Q: What does MS2 give for trigonal Zr<sub>10</sub>AlGaSn<sub>6</sub> [P-31m] (remark: doubtful: it includes the strain energy of another functional's geometry)?
A: The formation energy is -0.75 eV per atom.

Q: What does DFT (PBE) give for a monoclinic GeSiN<sub>2</sub>O(0 1 0) slab [Cm] (4.5-Å-thick slab)?
A: The surface energy is 1.94 J/m².

Task: estimate the PET-OMAD-S+D3(BJ) (machine-learned potential) result for Ga4AlP3Sb2 [Cm].
Answer: volume 22.4 Å³ per atom

Q: What does rev-vdW-DF2 give for WS2 [P63/mmc]?
A: The volume is 18.1 Å³ per atom.
Experimentally, WS2 (P63/mmc) has a volume of 17.68 Å³/atom (diffraction).

Q: What does HSE06 hybrid DFT give for monoclinic MgZn<sub>3</sub>S<sub>3</sub>Se [Pm]?
A: The calculated band gap is 3.18 eV.

Task: estimate the DFT (PBEsol) result for a (100) film of ZrO2 (about 8 Å thick, with S for the outermost O).
Answer: mean distance to the nearest neighbour 2.123 Å, height between the outermost atoms 8.389 Å and distance from a replaced site to the nearest atom of the rest of the film 2.419 Å

Q: What does MACE-MPA-0+D3(BJ) (machine-learned potential) give for neutral interstitial copper (Cu<sub>i</sub>) in rhombohedral Sc<sub>2</sub>InGaO<sub>6</sub> [R3] (vs. pure elements, 40 atoms/cell)?
A: The formation energy is 2.92 eV.

Task: estimate the DFT-LDA result for hexagonal Mg<sub>2</sub>PCl [P-6m2].
Answer: calculated smallest direct gap 0.741 eV

Q: What does SevenNet-l3i5 (machine-learned potential) give for a rock-salt strontia(0 0 1) slab (10.3-Å-thick slab)?
A: The surface energy is 0.52 J/m².

Q: What does PBE+D3(BJ) give for trigonal HfNbS<sub>4</sub> [P-3m1]?
A: The density of states within about 0.4 eV of the Fermi level is 0.343 states/eV per atom.

Task: estimate the MACE-MPA-0 (machine-learned potential) result for a neutral carbon vacancy defect (Vac<sub>C</sub>) (site 4 of 6) in trigonal PbSi<sub>5</sub>C<sub>6</sub> [P3m1] (vs. pure elements, 36 atoms/cell).
Answer: formation energy 3.05 eV

Q: What does r2SCAN+D4 give for a wurtzite aluminium nitride(11-20) slab (9.4-Å-thick slab)?
A: The surface energy is 2.72 J/m².

Task: estimate the DFT (PBE) result for the (100) surface of GeSiO4 [P-421m] (8.7 Å film).
Answer: ionization energy 8.35 eV

Task: estimate the DFT (PBE) result for wurtzite cadmium(II) selenide [P6<sub>3</sub>mc].
Answer: calculated band gap 0.60 eV
Measurements on it find a band gap of 1.74 eV (hexagonal).

Q: What does DFT (PBE) give for a neutral vanadium vacancy defect (Va<sub>V</sub>) in rhombohedral VTaC<sub>2</sub> [R-3m] (28-site supercell)?
A: The density of states within about 0.4 eV of the Fermi level is 0.386 states/eV per atom.

Q: What does LAK give for N substituting for O (6-fold site) in A-type Y2O3 [P-3m1] (16.7% N)?
A: The calculated widest gap near the Fermi level is 2.631 eV and the calculated gap between filled and empty levels is 0.569 eV.
Experiment gives undoped Y2O3 (cubic, Ia-3) a band gap of 5.6 eV.

Task: estimate the DFT (PBEsol) result for an alpha-lead difluoride(0 1 0) slab [Pnma] (9.6-Å-thick slab).
Answer: ionization energy 6.09 eV

Task: estimate the DFT (PBEsol) result for monoclinic Al<sub>2</sub>InGa<sub>3</sub>Sb<sub>6</sub> [C2].
Answer: calculated band gap 0.00 eV

Q: What does DFT (PBE) give for a tetragonal NbGa<sub>3</sub>(1 0 0) slab [I4/mmm] (7.7-Å-thick slab)?
A: The mean distance to the nearest neighbour is 2.693 Å, the distance between the film's outermost nuclei is 6.088 Å and the shortest distance between two atoms is 2.637 Å.

Q: What does DFT (PBEsol) give for trigonal Ca<sub>6</sub>As<sub>3</sub>BrCl<sub>2</sub> [P31m]?
A: The mean electronic relative permittivity is 5.224 and the long-wavelength refractive index (mean over directions) is 2.286.

Q: What does r2SCAN meta-GGA give for a neutral Ta-on-Nb antisite (site 1 of 4) in HfTaNb4N6 [Pm] (24-atom cell)?
A: The density of states within about 0.4 eV of the Fermi level is 0.269 states/eV per atom.

Q: What does DFT (PBE) give for a neutral oxygen vacancy defect (Vac<sub>O</sub>) (site 3 of 3) in orthorhombic Sn<sub>3</sub>GeO<sub>8</sub> [Cmmm] (24-site supercell)?
A: The calculated widest gap near the Fermi level is 1.167 eV and the calculated gap between filled and empty levels is 1.167 eV.

Task: estimate the DFT (PBE) result for a monoclinic RuNiGe<sub>2</sub>(0 0 1) slab [P2<sub>1</sub>] (4.7-Å-thick slab) (remark: doubtful).
Answer: density of states within about 0.2 eV of the Fermi level 0.461 states/eV per atom

Q: What does PET-MAD-S 1.6 (machine-learned potential) give for a rhombohedral HfZrC<sub>2</sub>(11-20) slab [R-3m] (8.3-Å-thick slab)?
A: The surface energy is 3.65 J/m².

Task: estimate the r2SCAN meta-GGA result for a η2-AlCu(1 0 0) slab [C2/m] (15.9-Å-thick slab) (remark: doubtful: it includes the strain energy of another functional's geometry).
Answer: surface energy 1.69 J/m²

Task: estimate the DFT (PBE) result for a phosphorus atom occupying a sulfur lattice site (P<sub>S</sub>) (site 2 of 5) in monoclinic Hg<sub>2</sub>Zn<sub>3</sub>S<sub>5</sub> [Cm] (1 out of 15) (remark: doubtful: it includes the strain energy of another functional's geometry).
Answer: substitution energy 2.31 eV

Task: estimate the DFT (PBE) result for AlInGa2Cu2O8 [Pm].
Answer: density of states within about 0.4 eV of the Fermi level 0.324 states/eV per atom, spin polarisation near the Fermi level -59.77 %, largest spin moment on one atom 0.589 μB and energy of mixing from InGaCuO4 and AlGaCuO4 in the R3m structure 2.742 meV/atom

Q: What does rev-vdW-DF2 give for a two-dimensional structure of monoclinic Sn<sub>3</sub>PtSe<sub>8</sub> [C2/m] (2-layer slab)?
A: The electron affinity is 5.18 eV.

Task: estimate the PET-OMat-S (machine-learned potential) result for a neutral tantalum vacancy defect (Vac<sub>Ta</sub>) (site 1 of 2) in orthorhombic tetratantalum hafnium pentacarbide [Immm] (vs. pure elements, 30 atoms/cell).
Answer: formation energy 4.14 eV

Q: What does DFT (PBEsol) give for a neutral oxygen vacancy defect (Vac<sub>O</sub>) (6-fold site) in orthorhombic BaPbZr<sub>2</sub>O<sub>6</sub> [Amm2] (vs. pure elements, 30 atoms/cell)?
A: The formation energy is 6.32 eV.

Q: What does r2SCAN meta-GGA give for a neutral W vacancy in WRuO4 [P-421m] (24-atom cell, from the pure elements)?
A: The formation energy is 5.32 eV.

Q: What does r2SCAN meta-GGA give for the (11-20) surface of InAlAsSb [P3m1] (8.6 Å film)?
A: The surface energy is 0.53 J/m².